Calculated properties

rev-vdW-DF2 gives SrSn2Br6 in #12 a volume per atom of 32.4 Å³ per atom.

r2SCAN predicts that Nd2CoGe2 in #12 has a volume per atom of 21.8 Å³ per atom.

r2SCAN+U gives Mg8V5O16 in #1 a volume per atom of 10.1 Å³ per atom.

vdW-DF-cx predicts that Ge3As2Te6 in R-3m has a volume per atom of 26.7 Å³ per atom.

r2SCAN predicts that LiNi2Cu3 in #166 has a volume per atom of 11.0 Å³ per atom.

r2SCAN predicts that Sc2MgGa2 in P4/mbm has a volume per atom of 19.9 Å³ per atom. Measurements on Sc2MgGa2 (P4/mbm) find a volume of 20.07 Å³/atom (293 K, diffraction).

r2SCAN predicts that K3NaSn3Se8 in #125 has a volume per atom of 31.2 Å³ per atom.

r2SCAN predicts that TiGeO4 in #216 has a volume per atom of 22.5 Å³ per atom.

r2SCAN predicts that Zr4PtGa in #97 has a volume per atom of 20.3 Å³ per atom.

r2SCAN+rVV10 predicts that Cs2(NO2)(NO3) in #46 has a volume per atom of 18.4 Å³ per atom.

r2SCAN predicts that CeTc4P2 in #65 has a volume per atom of 15.9 Å³ per atom.

r2SCAN gives MnAl31O48 in #1 a volume per atom of 8.6 Å³ per atom.

r2SCAN+rVV10 gives Sc5SbTe4 in #166 a volume per atom of 25.4 Å³ per atom.

r2SCAN+U+rVV10 gives 2H-copper scandium oxide a volume per atom of 12.6 Å³ per atom. Experimentally, CuScO2 (P63/mmc) has a volume of 12.79 Å³/atom (300 K, diffraction).

r2SCAN predicts that ZrSn2 in #70 has a volume per atom of 22.8 Å³ per atom.

r2SCAN predicts that Ba6SnSbN2 in #187 has a volume per atom of 33.8 Å³ per atom.

r2SCAN+rVV10 predicts that SrRhBi2 in #71 has a volume per atom of 27.2 Å³ per atom.

r2SCAN gives In3CrO6 in #206 a volume per atom of 12.3 Å³ per atom.

r2SCAN predicts that La4Ag3Ga in #38 has a volume per atom of 28.5 Å³ per atom.

r2SCAN gives HfNb2Re in #225 a volume per atom of 17.5 Å³ per atom.

r2SCAN predicts that Fe12Rh in #148 has a volume per atom of 12.0 Å³ per atom.

optB86b-vdW predicts that HfTeSe in #156 has a volume per atom of 27.4 Å³ per atom.

r2SCAN+rVV10 predicts that Hg2AuAlSe4 in I-42m has a volume per atom of 26.4 Å³ per atom.

r2SCAN predicts that Ta14Al28C35O in R3 (no spin) has a volume per atom of 11.2 Å³ per atom.

PBEsol predicts that MoP4 in C2/c has a volume per atom of 15.9 Å³ per atom.

PBEsol gives Ti2GaC MAX phase in P63/mmc a volume per atom of 13.3 Å³ per atom.

r2SCANh predicts that SrNb2O4 in #57 has a volume per atom of 13.3 Å³ per atom.

r2SCAN gives In2BiAs in #122 a volume per atom of 33.1 Å³ per atom.

r2SCAN gives V4Fe5Zn in #123 a volume per atom of 12.6 Å³ per atom.

r2SCANh gives Sr16Y7Bi8SiO48 in #2 a volume per atom of 14.5 Å³ per atom.

r2SCAN+rVV10 gives LiGeSbTe3 in Imm2 a volume per atom of 27.4 Å³ per atom.

r2SCAN predicts that Mg15BeNb32O96 in #5 has a volume per atom of 11.3 Å³ per atom.